[DFT (PBE)] HgIn2Se4 (I-4), -1.5% biaxial strain in the (001) plane: calculated band gap = 0.59 eV [measured: unstrained HgIn2Se4 (I-4): band gap = 1.58 eV (experimental column of Table 2)]
[revPBE] InAl₂N₃ (I-4m2, tetragonal): calculated band gap = 1.58 eV
[HSEsol] Ga2PSb (P-4m2), on the lattice of In2PSb: calculated band gap = 0.00 eV
[DFT (PBEsol)] TiO2 (P6222): calculated band gap = 3.18 eV [measured: TiO2 (phase not stated): band gap = 3.2 eV (pure)]
[LAK] PbCaFeTaO₆ (F-43m, cubic): calculated band gap = 0.00 eV
[r2SCAN meta-GGA] ordered NiGe₀.₅Si₀.₅ (P2₁/m, monoclinic), ε_biax = +1% in the (001) plane: calculated band gap = 0.00 eV
[optB88-vdW] HfTaMoC3 (C2/c): calculated band gap = 0.00 eV
[PW91] Fe₅Co₃Ni₂ (Cmmm, orthorhombic): calculated band gap = 0.00 eV
[PBE0@PBE] cubic perovskite CsCaF3 (Pm-3m), +2% biaxial strain in the (001) plane, other dimensions held: calculated band gap = 9.96 eV
[HSE06 hybrid DFT] ZrSe2 (P-3m1) (remark: doubtful: the step to a band edge, which was taken from another method's bands, may not hold here): calculated band gap = 0.63 eV [measured: band gap = 1.18 eV]
[HSE06@PBE] 3C-gallium phosphide: calculated band gap = 2.29 eV [measured: band gap = 2.26 eV (zinc blende, indirect)]
[PBE+D3(BJ)] zinc blende indium arsenide, ε_biax = +3% in the (110) plane: calculated band gap = 0.00 eV [measured: unstrained InAs (sphalerite, F-43m): band gap = 0.36 eV (at Γ)]
[DFT (PBE)] RbNbO₃ (rubidium niobate) (P4mm, tetragonal), cell parameters taken from KNbO₃: calculated band gap = 1.59 eV
[DFT (PBE)] BaSrTi₂O₆ (BST50) (Amm2, orthorhombic): calculated band gap = 1.89 eV [measured: Ba0.5Sr0.5TiO3 (alloy, Pm-3m): optical gap = 3.2 eV (film, spin-coated at 8000 rpm on Si(100), annealed 850 C, reflectance Tauc plot)]
[r²SCAN+rVV10] Ga4PAs3 (Amm2), +3% biaxial strain in the (001) plane: calculated band gap = 0.83 eV [measured: Ga4PAs3 (alloy, F-43m): band gap = 1.72 eV (film, photoluminescence)]
[DFT (PBE)] Li₆CSe (P-6m2, hexagonal), cell parameters taken from Li₆CS: calculated band gap = 0.00 eV